Simulation summary

| crystal | space group | case | functional | result | observed |
|---|---|---|---|---|---|
| cubic Pd (palladium) | Fm3̄m | - | r2SCAN meta-GGA | unit-cell parameter a 3.914 Å; density 11.79 g cm⁻³; ⟨d_NN⟩ 2.768 Å | a = 3.891 Å, density = 12.02 g/cm³ (at STP) |
| alpha-quartz silicon(IV) oxide | P3₂21 | - | DFT (PBE) | relative energy E_rel (reference: P1 structure) -33.41 meV atom⁻¹ | - |
| hexagonal BiVSe₄ | P6̄m2 | - | PBE+D3(BJ) | density 6.936 g cm⁻³; ⟨d_NN⟩ 2.711 Å; unit-cell parameter a 3.509 Å; cell parameter along the c axis 12.93 Å; mean distance d_avg of the 3 nearest atoms from the Se site 2.711 Å | - |
| trigonal ordered HfSe₁.₅Te₀.₅ | P3̄m1 | - | r2SCAN+D3(BJ) | ΔH_f -1.41 eV/atom | - |
| K2FeO3 | Cmcm | - | DFT (PBEsol) | density 2.849 g cm⁻³; ⟨d_NN⟩ 2.036 Å; unit-cell parameter a 11.19 Å; cell length b 6.679 Å; cell parameter along the c axis 5.679 Å; mean distance d_avg of the 4 nearest atoms from the K site 2.747 Å | - |
| tetragonal Pb₃HfZrO₇ | I4mm | - | DFT (PBEsol) | effective mass of electrons 0.44 m₀ | - |
| triclinic SbAsP₂ | P1 | shear strain of +6.75% between the [010] and [100] directions | MACE-MPA-0+D3(BJ) (machine-learned potential) | minimum optical phonon frequency ω_min at the Γ point (imaginary modes negative) 76.02 cm-1 | - |
| orthorhombic ordered Sn₀.₇₅Ge₀.₂₅Se | Imma | - | DFT-LDA | V/N 24.5 Å3/atom | - |